DFT results

| Formula | Symmetry | System | Method | V/N [Å^3/atom] | experiment |
|---|---|---|---|---|---|
| SbBN2 | R3m | - | PET-OMat-S (machine-learned potential) | 10.8 | - |
| Ni | - | - | PW91 | 10.9 | volume 10.94 Å³/atom (diffraction) |
| perovskite RbMnF3 | Pm-3m | - | DFT (PBEsol) | 14.9 | - |
| Co2Ni2Cu4Al7 | P3m1 | -1.2% biaxial strain in the (0001) plane | DFT (PBE) | 14.0 | - |